YbPd3B (Pm-3m): theory against experiment

Volume: calculated: PET-OMat-S (machine-learned potential) 15.69 Å³/atom; r²SCAN+rVV10 15.42 Å³/atom; LDA+U 14.82 Å³/atom; r2SCAN meta-GGA 15.62 Å³/atom; HISS 15.72 Å³/atom; HSE06 hybrid DFT 15.78 Å³/atom | experiment: 13.66 Å³/atom (diffraction)